Formula  Space group  Case  lab value  Functional  Remark  E_f [eV atom⁻¹]
titanium tantalum aluminum carbide Ti3Ta3Al2C4  P-3m1  -  -  rev-vdW-DF2  -  -0.82
tin magnesium oxide SnMgO2  P4mm  -  -  LDA  doubtful: it includes the strain energy of another functional's geometry  -2.07
hafnium oxide (HfO2)  Pca2_1  -  HfO2 (monoclinic, P21/c): formation enthalpy -1144.7 kJ/mol (298 K)  SevenNet-l3i5 (machine-learned potential)  -  -3.53
Hf3Zr2C2N3  Cm  -  -  PET-OMAD-S (machine-learned potential)  -  -1.63
CSi2  Cm  -  -  PBEsol  -  0.22
Cd4SSeTe2  P3m1  -  -  PET-OMAD-S (machine-learned potential)  -  -0.46
CoCu  R-3m  -  -  PET-OMat-S (machine-learned potential)  -  0.14
tin molybdenum sulfide SnMoS4  P2/m  -  -  MACE-MPA-0 (machine-learned potential)  doubtful: it includes the strain energy of another functional's geometry  -0.37
Li6MnO5  I4mm  -  -  PBE+U  -  -2.08
Pt6SiGe2  P-6  -  -  PBE  -  -0.43
Al3As3Ga2P2  R3m  -  -  PBE  -  -0.46
Ag2SiO3  Cmcm  -  -  MACE-MPA-0 (machine-learned potential)  -  -1.51
GePdPtSi  Pm  -  -  PBEsol  -  -0.60
Bi3SbSe6  R3m  -  -  SevenNet-0+D3(BJ) (machine-learned potential)  -  -0.39
L12 YAl3  Pm-3m  -  YAl3 (P63/mmc): formation enthalpy -186 kJ/mol, or -0.481 eV per atom (give or take 0.019, at 298 K, by high-temperature Calvet calorimetry)  r2SCAN+rVV10  -  -0.45
hafnium tungsten chromium carbide HfWCrC3  P3m1  -  -  PBEsol  doubtful: it includes the strain energy of another functional's geometry  -0.25
Cd2HgS2Se  P3m1  -  -  PET-OMAD-S (machine-learned potential)  -  -0.46
FePd2Ni3  P4mm  -  -  MACE-MPA-0 (machine-learned potential)  -  0.01
quartz-type aluminum arsenate  -  -  formation enthalpy -1431.1 kJ/mol (298.15 K)  PBE  -  -1.91
scandium indium nitride ScInN2  R-3m  -  -  PBE  -  -0.76
cubic lead hafnate  -  relaxed from Pmmm  -  MACE-MPA-0 (machine-learned potential)  -  -2.71
Mo2S3Se  P3m1  -  -  rev-vdW-DF2  -  -0.69
copper bismuth oxide CuBiO2  P4mm  -  -  PBE+D3(BJ)  -  -0.71
Sn4SSeTe6  P3m1  -  -  PBEsol  doubtful: it includes the strain energy of another functional's geometry  -0.06
hafnium zirconium cobalt boride HfZrCo6B  P4mm  -  -  vdW-DF-cx  doubtful: it includes the strain energy of another functional's geometry  -0.38
chalcopyrite lithium indium diselenide  -  -  -  PBE+D3(BJ)  doubtful: it includes the strain energy of another functional's geometry  -0.86
In2NSb  P3m1  -  -  r2SCAN  -  0.12
tantalum dioxybromide (TaO2Br)  P4/mmm  -  -  LDA  doubtful: it includes the strain energy of another functional's geometry  -2.43
BrCuLuN  P3m1  -  -  PBEsol  -  -1.05
intermetallic Cu3Ni  Pm-3m  -  -  PBE  -  0.01
intermetallic Pd2AuAg  C2/m  -  -  r2SCAN+SOC  doubtful: it includes the strain energy of another functional's geometry  -0.09
BrI2Tl3  P-6m2  -  -  MACE-MPA-0 (machine-learned potential)  -  -0.86